Computed values

PBEsol+SOC predicts that AuGaTe<sub>2</sub> (gold gallium telluride) in I-42d has a K<sub>0</sub> of 55 GPa. PET-MAD-S 1.6 (machine-learned potential) gives KTlHfF6 in P312 a volume of 20 Å3/atom. SCAN gives the Ti-Cu-Ga-Al compound TiCuGaAl in Pmmm (keeping the HfCuGaAl lattice) an average DOS within approximately ±0.2 eV of the Fermi level of 0.462 states/eV per atom and a mean Fermi velocity ⟨v<sub>F</sub>⟩ of 4.690 10⁵ m/s. rev-vdW-DF2 predicts that Ge<sub>3</sub>S<sub>4</sub>Se<sub>2</sub> in P3m1 has an average DOS within approximately ±0.2 eV of the Fermi level of 0.131 states/eV per atom. HSE06 gives Co3Si in P63/mmc (+2.4% uniaxial strain along [0001]) (remark: without LO-TO splitting) a maximum zone-center phonon frequency (no LO-TO splitting) of 368 cm⁻¹. HSE06 gives the In-Li compound In<sub>3</sub>Li in Pm-3m (keeping the In<sub>3</sub>Ga lattice) (remark: doubtful: differences from other cells or methods may come from unequal k-meshes, smearings or other settings) an average DOS within approximately ±0.2 eV of the Fermi level of 0.461 states/eV per atom and a mean Fermi velocity ⟨v<sub>F</sub>⟩ of 10.28 10⁵ m/s. PET-OMat-S (machine-learned potential) predicts that RuRhPbO6 in P312 (at 8 GPa) has a volume of 12 Å3/atom. Experiment gives unstrained HgCdC4N4S4 (I-4) a band gap of 3.27 eV. HSE06 predicts that HgCdC<sub>4</sub>N<sub>4</sub>S<sub>4</sub> in I-4 (+3% strain along [100], no Poisson relaxation) has a calculated band gap of 3.6 eV.